Computed values

Compound, Symmetry, Case, Method, Remark, Result, expt.
intermetallic TaTiAl6, P-6m2, "neutral Al vacancy (site 2 of 2), 24-atom simulation cell, with respect to the elemental phases", DFT (PBE), doubtful: it includes the strain energy of another functional's geometry, energy of formation 1.01 eV, -
Zn2PBr, R3m, "2D sheet, 3-layer stack", revPBE+D3(BJ), doubtful, conduction band minimum below the vacuum level 4.07 eV, -
chernovite (YAsO4), -, -, DFT (PBE), -, enthalpy of formation -2.39 eV per atom, -
Zn4SeSTe2, P-42m, -, PBE+D4, -, mixing energy relative to Zn2SeTe and Zn2STe in the P-4m2 structure 2.598 meV/atom, -
(11-20) MgCdSSe surface, P3m1, t_film = 6.3 Å, DFT (PBEsol), -, E_vac − E_VBM 6.15 eV, -
intermetallic Fe2CoNi, P4/mmm, -, MACE-MPA-0 (machine-learned potential), -, elastic stiffness c44 126.3 GPa, -
InGa4AlN6 (indium gallium aluminum nitride), Cm, "neutral In on the Ga site (site 4 of 4), 36-atom simulation cell, with respect to the elemental phases", DFT (PBEsol), -, energy of formation 1.26 eV, -
Ga2TeSe, R3m, "sheet, 1 layer", PBEsol+D3, -, cleaving energy 0.33 J/m2, -
In2AlP2Sb, P-3m1, -, PET-MAD-S 1.6 (machine-learned potential), -, elastic stiffness c44 29.20 GPa; VRH Poisson's ratio 0.340; polycrystalline longitudinal sound velocity 4.287 km s⁻¹; polycrystalline shear wave velocity 2.112 km s⁻¹; Debye temperature (elastic) 254.2 K, -
diamond cubic Si, Fd-3m, "(110) surface, 5.8 Å film, hydrogen-capped", DFT-LDA, -, conduction band minimum below the vacuum level 3.37 eV, -
tetradymite-type Sb2SeTe2, -, "2D sheet, 2-layer stack", r2SCAN+D3(BJ), -, theoretical bandgap 0.55 eV, "bulk Sb2SeTe2 (R-3m): band gap 0.34 eV (296 K, optical transmission)"
MgZn4Se3Te2, Cm, "As incorporated on the Se sublattice (next to 4 Zn), 16.7% As substitution", DFT-LDA, -, theoretical widest DOS gap near the Fermi level E_F 0.967 eV; theoretical gap between the highest occupied and lowest unoccupied levels 0.000 eV, -
C15 ZrZn2, -, "Ag incorporated on the Zn sublattice, on 1 of 16 sublattice sites", r2SCAN meta-GGA, -, substitution energy E_sub 0.66 eV, -
YIn2AlO6 (yttrium indium aluminum oxide), R3, "neutral O vacancy (site 2 of 2), 40-atom simulation cell, with respect to the elemental phases", MACE-MPA-0 (machine-learned potential), -, energy of formation 4.74 eV, -
wurtzite CdSe, P63mc, "(11-20) surface, 6.4 Å film", revTPSS, -, conduction band minimum below the vacuum level 3.92 eV, "CdSe (hexagonal, P63mc): electron affinity 4.95 eV"
(010) ordered Ga0.25Al0.75N surface, Cm, t_film = 7.9 Å, DFT (PBE), -, theoretical bandgap 2.36 eV, "Ga0.25Al0.75N (alloy, wurtzite, P63mc): band gap 5.25 eV (film, 300 K, deep-UV photoluminescence)"
(001) intermetallic MgAg2 surface, Cmcm, t_film = 9.5 Å, DFT (PBEsol), "doubtful: the k-mesh, or the interpolation on it, may be too coarse", WF 4.23 eV, -
SnGeS2Se2, C2/m, "neutral Se vacancy, 36-atom simulation cell, with respect to the elemental phases", PET-OMAD-S+D3(BJ) (machine-learned potential), -, energy of formation 1.13 eV, -
(100) MnP-type CrAs surface, -, t_film = 8.4 Å, DFT-LDA, "doubtful: the cells may differ in a second way, such as a distortion that only some of them made, so their differences needn't come from the stated change", WF 5.14 eV, -
TaTi3N4, P-3m1, "neutral Ta vacancy, 32-atom cell", LDA (VWN), -, density of states within about 0.4 eV of the Fermi energy 0.600 states/eV per atom, -
HfWO4, Cmmm, "(010) surface, 7.0 Å film", r2SCAN meta-GGA, -, density of states within about 0.2 eV of the Fermi energy 0.562 states/eV per atom, -
GaIn2P2As, Cm, -, DFT (PBEsol), -, bulk modulus K 67 GPa, -
NbCrP, Pnma, "(001) surface, 3.7 Å film", PBE+rVV10L, -, net magnetic moment μ 0.22 Bohr magnetons per atom, -
HgMg3S2Se2, Amm2, -, DFT (PBEsol), -, cell volume per atom 24.9 Å3/atom, -
NaZnAs (sodium zinc arsenide), P4/nmm, "neutral As on the Na site, 24-atom simulation cell, with respect to the elemental phases", revPBE+D3(BJ), doubtful: it includes the strain energy of another functional's geometry, energy of formation 2.47 eV, -
(100) AlNO4 surface, P2_1, t_film = 11.6 Å, DFT (PBEsol), -, theoretical bandgap 1.88 eV, -
stishovite (SiO2), P42/mnm, "neutral O interstitial, 24-atom cell", DFT (PBE), -, theoretical widest DOS gap near the Fermi level E_F 5.357 eV; theoretical gap between the highest occupied and lowest unoccupied levels 5.357 eV, "undoped SiO2 (P42/mnm): optical gap 8.75 eV (single crystal, 290 K, optical absorption threshold)"
ScInGa2O6 (scandium indium gallium oxide), R3, "neutral Ga vacancy (site 1 of 2), 40-atom supercell", r2SCAN meta-GGA, -, total spin moment per cell 3 μB; largest atomic spin magnetic moment 0.519 μB, -
TiMo3N2 (titanium molybdenum nitride), Imm2, -, PET-MAD-S 1.6 (machine-learned potential), -, bulk modulus K 254 GPa, -
(11-20) CuCrAsBr surface, R3m, t_film = 5.6 Å, DFT (PBE), -, mean NN distance 2.350 Å; film thickness t from the outermost nuclear positions 4.333 Å; shortest interatomic distance 2.283 Å, -
(11-20) In2NP surface, R3m, t_film = 3.8 Å, r2SCAN meta-GGA, -, E_vac − E_VBM 5.61 eV, -
SrCaPb2Ti4O12, I4/mmm, -, DFT (PBE), doubtful, conduction-band effective mass 0.64 m0, -